Calculations on HfTi2N2O (I4mm) (-3% biaxial strain in the (001) plane) with LDA yield a (001) out-of-plane strain of 1.865 %.
Calculations on orthorhombic ordered Co₂Hf₀.₅Zr₀.₅Si₂ (Cmmm, #65) with PET-OMat-S (machine-learned potential) yield an atomic volume of 13.5 A^3/atom.
Calculations on monoclinic NiPdSi₂ (P2₁, #4) with r2SCAN yield a ρ of 7.224 g/cc, a mean nearest-neighbor separation of 2.395 angstrom, a unit cell dimension a of 4.475 angstrom, a b lattice parameter of 4.887 angstrom, a c of 4.656 angstrom and a cell angle beta (conventional cell) of 92.48 degrees.
Calculations on monoclinic MnZnTe₂ (Cm, #8) ((010)-plane biaxial strain: +0.75%) with rev-vdW-DF2+U yield a total magnetic moment per atom of 0.00 μB/atom.
Calculations on SnSi7C8 (Pm) (+6.75% shear strain between [010] and [001]) with PBEsol yield a calculated lowest direct bandgap of 1.467 eV.
With B3LYP, we obtain for tetragonal HfTeF₂ (P4/mmm, #123) ((001)-plane biaxial strain: +2%) a calculated bandgap energy of 1.02 eV.
Calculations on Fe2Ni (P-3m1) with WC yield a total magnetic moment per atom of 1.84 μB/atom.
With PBE, we obtain for BaPd2P2 (P4/mmm) (at 2 GPa) a density of electronic states g(E) within roughly 0.2 eV on either side of the Fermi level of 0.287 states/eV per atom.
Calculations on monoclinic ordered Ge₀.₃₁₂₅Si₀.₆₈₇₅ (Pm, #6) ((010)-plane biaxial strain: -2%) with GFN1-xTB (tight binding) yield an atomic volume of 22.1 A^3/atom.
With r2SCAN, we obtain for trigonal In₃V₅O₁₄ (P31m, #157) a total magnetic moment per atom of 0.00 μB/atom.
Calculations on MgZnO2 (P-4m2) (-1% biaxial strain in the (001) plane) with GW (G₀W₀@PBE) yield a calculated lowest direct bandgap of 3.599 eV. In experiments on MgZnO2 (alloy, P63mc), the band gap is 4.5 eV (film).
Calculations on rhombohedral Al₄HfZrC₅ (R3m, #160) ((0001)-plane biaxial strain: +0.75%) with r2SCAN yield a (0001) out-of-plane strain of -0.291 %.